First-principles data

Compound & Space group & Case & Theory & Remark & Result & experimental value \\
\hline
Sn2Ge2P2IBr & - & sheet, -0.75% biaxial strain in its plane & DFT-HSE06 & doubtful & ionization potential 5.38 eV & - \\
CdTe$_{6}$Zn$_{5}$ & No. 21 & - & DFT-PBE & - & theoretical E$_{g}$^dir 0.640 eV & - \\
AlGa$_{5}$N$_{6}$ & No. 146 & - & PET-OMat-S (machine-learned potential) & - & formation energy from the elements -0.67 eV/atom & - \\
rock-salt lead(II) selenide & - & biaxial ε$_{∥}$ = +1%, (001) plane & revTPSS & without LO-TO splitting & top zone-centre optical mode 60 cm^-1 & unstrained PbSe (Fm-3m): zone-centre TO phonon 44 cm⁻¹ (300 K) \\
Cu$_{2}$Sb$_{2}$Zr & No. 164 & - & DFT-PBEsol & - & volume 20.0 A^3/atom & - \\
InN$_{3}$Sc$_{2}$ & No. 71 & -3.6% uniaxial strain parallel to [100] & DFT (LDA) & - & harmonic average of the effective mass of holes over crystal directions 0.536 m0; ΔE vs. the undeformed cell 18.65 meV atom⁻¹; uniaxial stress (tension positive) -14.89 GPa & - \\
Ir$_{3}$O$_{8}$Ti & No. 65 & -2% uniaxial strain parallel to [001] & DFT-PBE & doubtful: the average over energy may be far from the value at the Fermi level itself, and can even change the other way & DOS near E$_{F}$ (about ±0.4 eV) 0.410 states/eV per atom & - \\
Hf4C3N & R-3m & +0.5% biaxial strain in the (0001) plane & DFT-PBE & - & DOS near E$_{F}$ (about ±0.2 eV) 0.149 states/eV per atom; ΔE vs. the undeformed cell 1.012 meV atom⁻¹; mean in-plane stress σ$_{∥}$ (positive = tensile) 2.722 GPa & - \\
HfTi4N5 & Immm & - & LAK & - & DOS near E$_{F}$ (about ±0.2 eV) 0.402 states/eV per atom & - \\
Mg$_{4}$S$_{9}$Ta$_{2}$ & No. 165 & - & MACE-MPA-0 (machine-learned potential) & - & lowest Γ-point phonon frequency excluding acoustic modes (imaginary reported as negative) 31.93 cm^-1 & - \\
IrPd$_{3}$Si$_{4}$ & No. 6 & +1.5% uniaxial strain parallel to [001] & DFT-PBE & - & length of lattice vector a 5.597 angstrom; length of lattice vector b 3.424 angstrom; lattice constant c 6.241 angstrom; D$_{calc}$ 8.660 g cm⁻³; average nearest-neighbor distance 2.437 angstrom; shortest center-to-vertex distance in the Pd coordination polyhedron 2.424 angstrom & - \\
NaBiS$_{2}$ (sodium bismuth sulfide) & No. 43 & - & HSE06+D3(BJ) & - & theoretical E$_{g}$^dir 1.829 eV & NaBiS2 (alloy, Fm-3m): band gap 1.4 eV (nanostructure, optical absorption) \\
Ag$_{2}$Te (silver(I) telluride) & No. 139 & - & DFT-r2SCAN & - & Θ$_{D}$ (elastic) 59.72 K & Ag2Te (α, monoclinic, P21/c): Debye temperature 150 K (80 K) \\
Hf$_{2}$In$_{2}$O$_{7}$ & No. 12 & - & DFT-PBE & without LO-TO splitting & top zone-centre optical mode 888 cm^-1 & - \\
Cl$_{3}$CuLi$_{2}$ & No. 164 & constrained to the Li$_{2}$CuBr$_{3}$ lattice & DFT-PBEsol & - & average nearest-neighbor distance 2.662 angstrom; mean distance d$_{avg}$ of the 6 nearest atoms from the Cl site 2.684 angstrom & - \\
In$_{3}$N$_{5}$Y$_{2}$ & No. 139 & - & DFT-PBEsol & - & harmonic average of the effective mass of holes over crystal directions 0.620 m0 & - \\
FeLa$_{4}$NaO$_{8}$ & No. 65 & - & PBE+U & - & highest spin moment of any atom 4.240 Bohr magnetons & - \\
Pb2ZrHfO6 & Pmm2 & on the lattice of Pb2ZrTiO6 & DFT-r2SCAN & - & theoretical bandgap 2.64 eV & - \\
CCr$_{2}$N$_{2}$Zr & No. 107 & -3.6% (001) biaxial strain, out-of-plane dimension fixed & WC & - & net magnetization 0.69 μ_B/atom & - \\
WTiSi2 & Pm & -0.8% uniaxial strain along [100] & PET-MAD-S 1.6 (machine-learned potential) & - & ΔE vs. the undeformed cell 0.946 meV atom⁻¹; uniaxial stress (tension positive) -2.663 GPa & - \\
PtAg & P-6m2 & +1.5% uniaxial strain along [0001] & DFT-r2SCAN & - & DOS near E$_{F}$ (about ±0.2 eV) 0.376 states/eV per atom; mean Fermi velocity ⟨v$_{F}$⟩ 9.230 10⁵ m/s; ΔE vs. the undeformed cell 2.084 meV atom⁻¹; uniaxial stress (tension positive) 2.959 GPa & - \\
Au & Fm-3m & - & DFT-PBE & - & volume 17.9 A^3/atom & volume 16.96 Å³/atom (diffraction) \\
10H-ZnS & P63mc & - & HSE06+D3(BJ)-ATM & - & theoretical bandgap 3.26 eV & ZnS (phase not stated): band gap 3.6 eV (300 K) \\
bismuthinite (Bi2S3) & Pnma & -2.4% biaxial strain in the (001) plane & r2SCAN+D3(BJ) & - & maximum first-shell bond length around sulfur 3.020 angstrom; strain along the (001) plane normal 1.780 % & - \\
Au2In & I4/mmm & on the lattice of Au2Al & LAK & - & DOS near E$_{F}$ (about ±0.2 eV) 0.227 states/eV per atom; mean Fermi velocity ⟨v$_{F}$⟩ 13.26 10⁵ m/s & - \\
Cd$_{3}$Se$_{2}$SnTe$_{2}$ & No. 99 & -0.8% uniaxial strain parallel to [110] & DFT-PBE & - & theoretical bandgap 0.00 eV & - \\
anti-CdI2-type dititanium oxide & - & - & PET-OMAD-S (machine-learned potential) & - & lowest Γ-point phonon frequency excluding acoustic modes (imaginary reported as negative) 178.6 cm^-1 & - \\
BeO$_{2}$Sn & No. 122 & - & DFT-PBEsol & - & formation energy from the elements -1.71 eV/atom & - \\
ScBiSe2Te & R3m & - & DFT (LDA) & - & theoretical bandgap 0.65 eV & - \\
rock-salt rubidium fluoride & - & -3% (110) biaxial strain, out-of-plane dimension fixed & DFT-PBEsol & - & m$_{e}$* 0.47 m0 & - \\
ordered In$_{0.5}$Ga$_{0.5}$P$_{0.5}$As$_{0.5}$ & No. 156 & +0.75% uniaxial strain parallel to [0001] & DFT-PBEsol & - & length of lattice vector a 4.062 angstrom; lattice constant c 6.755 angstrom; D$_{calc}$ 4.997 g cm⁻³; average nearest-neighbor distance 2.436 angstrom; shortest center-to-vertex distance in the P coordination polyhedron 2.370 angstrom; maximum first-shell bond length around phosphorus 2.520 angstrom & - \\
Hf3TiO8 & Immm & +1.5% biaxial strain in the (001) plane & DFT-PBEsol & - & length of lattice vector a 6.370 angstrom; length of lattice vector b 6.828 angstrom; lattice constant c 6.695 angstrom; D$_{calc}$ 8.112 g cm⁻³; average nearest-neighbor distance 2.030 angstrom; shortest center-to-vertex distance in the Ti coordination polyhedron 1.976 angstrom & - \\